Calculated properties

Formula & Symmetry & Functional & Bulk modulus B_0 [GPa] & experiment \\
\hline
Sb2(PO4)2(P2O7) & P-3 & r²SCAN+rVV10 & 56 & - \\
BiGeTaO6 & P312 & r²SCAN & 159 & - \\
hexagonal La₂Ga₂I & P6₃/mmc & r²SCAN+rVV10 & 55 & - \\
cubic Cu₇Se₄ & P4̄3m & r²SCAN & 84 & - \\
monoclinic Ba₃AlN₃ & P2₁/c & r²SCAN+rVV10 & 69 & - \\
orthorhombic Ba₅Sb₂O₂ & Amm2 & r²SCAN & 33 & - \\
rhombohedral AgMgCl₃ & R3̄ & r²SCAN+rVV10 & 46 & - \\
KScSeS & R3m & r²SCAN+rVV10 & 51 & - \\
cubic NiPtAl₂ & Fm3̄m & r²SCAN+rVV10 & 195 & - \\
tetragonal ScPt₇ & I4/mmm & r²SCAN & 239 & - \\
monoclinic Na₄Nb₂S₁₁ & C2 & r²SCAN & 10 & - \\
trigonal Hf₃GaB₃Sb₂ & P321 & GGA-PBEsol & 103 & - \\
NiRuTe4 & P21/c & r²SCAN+rVV10 & 85 & - \\
triclinic Bi₈Ge₆O₂₃ & P1 & r²SCAN+rVV10 & 63 & - \\
rhombohedral SrTi(BO₃)₂ & R3̄ & r²SCAN+rVV10 & 124 & - \\
MnAlBO4 & Pnma & r²SCAN+U & 177 & - \\
trigonal Sc₂Hf₅NbN₈ & P3̄m1 & r²SCAN & 265 & - \\
cubic ordered KTe₀.₅Se₁.₅ & P2₁3 & r²SCAN+rVV10 & 13 & - \\
orthorhombic Pb₃TiO₅ & Pmc2₁ & r²SCAN & 34 & - \\
trigonal MoAlSi & P3₂12 & r²SCAN & 190 & - \\
ZnAlCrS4 & P3m1 & r²SCAN & 54 & - \\
perovskite samarium nickelate & Pnma & r²SCAN+U & 179 & bulk modulus 167 GPa (powder, synchrotron XRD in a diamond anvil cell) \\
triclinic ordered CsFeSn₀.₁₂₅Si₁.₈₇₅O₆ & P1 & r²SCAN+U & 36 & - \\
Sm6WO12 & R-3 & r²SCAN & 149 & - \\
tetragonal Sr₃Al₂O₆ (tristrontium aluminate) & I4/mmm & r²SCAN & 134 & - \\
hexagonal LiTaW₃Se₂S₆ & P6₃/mmc & r²SCAN & 53 & - \\
orthorhombic TaVO₅ & Pnma & r²SCAN+rVV10 & 118 & - \\
orthorhombic Y₃Ni₂CuSi₅Se & Pmmn & r²SCAN & 101 & - \\
La3Dy3Cu2Si2S14 & P3 & r²SCAN+rVV10 & 74 & - \\
tetragonal BaZr₄Tc₃Sb & P4/nmm & r²SCAN & 65 & - \\
orthorhombic Bi₂Mo₃O₁₂ (dibismuth trimolybdenum dodecaoxide) & Pba2 & r²SCAN & 34 & - \\
orthorhombic NaInSe & Cmcm & r²SCAN & 31 & - \\